DFT results

barium lead titanium oxide (Ba3PbTi2O9) (P4mm) (at 15 GPa) was studied in HSE06, where its calculated Eg equals 2.27 eV.

Within PBE, TiMoCoAu (P4mm) is found to have a unit-cell edge length a of 3.167 angstrom, a cell parameter along the c axis of 5.989 angstrom, a crystallographic density Dx of 11.05 g/cm3, a mean nearest-neighbour distance of 2.625 angstrom, a smallest first-neighbour distance of gold of 2.733 angstrom and a longest Au bond length in the first coordination shell of 3.182 angstrom.

Within PBE, PbZnSSe (P3m1) is found to have an orientationally averaged effective hole mass (harmonic average) of 0.615 m0.

Within PBEsol, Nb2SeS (P-6m2) is found to have a density of states within about 0.2 eV of the Fermi energy of 0.740 states/eV per atom and an average band velocity magnitude at EF of 4.500 10⁵ m/s.

NaGa4 intermetallic (I4/mmm) (-3.6% biaxial strain in the (001) plane) was studied in PBEsol, where its lowest zone-center optical phonon frequency (negative if imaginary) equals 68.68 cm-1.

Within r2SCAN, NaMgGaO3 (C2/c) is found to have an orientationally averaged effective hole mass (harmonic average) of 2.354 m0.

tantalum molybdenum selenide (TaMoSe4) (P-6m2) (+3% biaxial strain in the (0001) plane, other dimensions held) was studied in LDA, where its density of states within about 0.2 eV of the Fermi energy equals 0.444 states/eV per atom.

Within r2SCAN, tantalum iodide (Ta2I) (C2/m) is found to have a heat of formation of 0.50 eV per atom.

Within HSEsol, barium titanium oxide (BaTiO3) (Pm) is found to have a calculated Eg of 3.41 eV. Experiment gives BaTiO3 (tetragonal, P4mm) a band gap of 3.2 eV (approximate).

Within PBEsol, ScAlN2 (R-3m) (+3% uniaxial strain along [11-20], other dimensions held) is found to have a lowest zone-center optical phonon frequency (negative if imaginary) of 195.9 cm-1.

Sn2C3Si3 (P3m1) was studied in LDA, where its density of states within about 0.2 eV of the Fermi energy equals 0.271 states/eV per atom.

tetragonal SrTiO3 (I4/mcm) (-1% biaxial strain in the (001) plane) was studied in LDA, where its effective mass of electrons equals 0.58 m0. When unstrained SrTiO3 (I4/mcm) is measured, the electron mass is 1.5 m_e (single crystal, quantum oscillations).

Ag2Tl3MnF9 (Pmc21) was studied in PBE+U, where its volume per atom equals 18.1 Å^3/atom.

Within PBE, Sn3GeO8 (P2) is found to have a volume per atom of 11.9 Å^3/atom.

Pb2SSe (R-3m) (at 4.5 GPa) was studied in PBE0 (remark: doubtful: the step to a band edge, which was taken from another method's bands, may not hold here), where its calculated minimum direct band gap equals 0.984 eV. As measured, PbS0.5Se0.5 (alloy, Fm-3m) at ambient pressure has a band gap of 0.33 eV (300 K).

CaVGeO5 (C2/c) was studied in PBE+U, where its largest on-site spin moment equals 1.020 μ_B.

beta-NaFeO2-type ZnGeN2 (+1.5% biaxial strain in the (001) plane) was studied in PBEsol, where its longest Zn bond length in the first coordination shell equals 2.061 angstrom and its out-of-plane strain ε⊥ for the (001) orientation equals -0.770 %.

Within EAM (force field), FeNi2 intermetallic (Cmcm) is found to have a volume per atom of 10.5 Å^3/atom.

Within r2SCAN, Co2PtNi intermetallic (Cmmm) is found to have a density of states within about 0.2 eV of the Fermi energy of 0.753 states/eV per atom, an average band velocity magnitude at EF of 4.127 10⁵ m/s, a spin polarization near the Fermi level of -61.73 % and a largest on-site spin moment of 1.987 μ_B.

Within PBEsol, SbTe3 (R3m) is found to have a heat of formation of 0.05 eV per atom.

zinc indium scandium oxide (Zn2InSc3O8) (R-3m) was studied in PBEsol, where its heat of formation equals -2.63 eV per atom.

Ti2S3Se (P3m1) was studied in rev-vdW-DF2, where its volume per atom equals 20.0 Å^3/atom.

Within PBE, AlB2-type MgB2 (at 6 GPa) is found to have a volume per atom of 9.2 Å^3/atom. Measurements on MgB2 (P6/mmm) at ambient pressure find a volume of 9.68 Å³/atom (diffraction).

potassium bismuth titanium oxide (KBiTiO4) (P4/nmm) was studied in MACE-MPA-0 (machine-learned potential), where its heat of formation equals -2.26 eV per atom.

Within PBEsol, double perovskite LiBa2ReO6 (Fm-3m) is found to have a unit-cell edge length a of 8.067 angstrom, a crystallographic density Dx of 7.134 g/cm3 and a mean nearest-neighbour distance of 2.102 angstrom. Measurements on it find a = 8.121 Å (single crystal, single-crystal diffraction).

CuAu-ordered InGaP2 (P-4m2) was studied in PBEsol, where its elastic modulus C33 equals 113.4 GPa and its elastic modulus C44 equals 52.28 GPa.

Within GLLB-SC, rhombohedral Pb3P2O8 (+3% biaxial strain in the (11-20) plane) is found to have a calculated minimum direct band gap of 5.866 eV.

Within r2SCAN, NbFeSb (F-43m) is found to have a Poisson's ratio from the Hill-averaged bulk and shear moduli of 0.288, a longitudinal sound speed in the polycrystalline material of 5.876 km s⁻¹, a polycrystalline shear wave velocity of 3.207 km s⁻¹ and a θD from the mean sound velocity of 411.6 K. As measured, it has a Debye temperature of 375 K (polycrystal, calorimetric, C/T vs T² fit below 11 K).

Within PBEsol, niobium molybdenum nitride (NbMoN2) (P-6m2) (at 2.5 GPa) is found to have a unit-cell edge length a of 2.885 angstrom, a cell parameter along the c axis of 5.661 angstrom, a crystallographic density Dx of 8.829 g/cm3, a mean nearest-neighbour distance of 2.177 angstrom, a smallest first-neighbour distance of niobium of 2.204 angstrom and a longest Nb bond length in the first coordination shell of 2.204 angstrom.

hafnium titanium nitride (Hf3TiN4) (Pm-3m) (-1.5% biaxial strain in the (001) plane) was studied in SCAN, where its density of states within about 0.2 eV of the Fermi energy equals 0.358 states/eV per atom.

sodium barium indium phosphide (NaBaInP2) (P-4m2) was studied in LDA, where its volume per atom equals 31.7 Å^3/atom.

Ti4CdSnC2 (P-6m2) (+1.2% biaxial strain in the (0001) plane) was studied in LDA, where its out-of-plane strain ε⊥ for the (0001) orientation equals -0.619 %.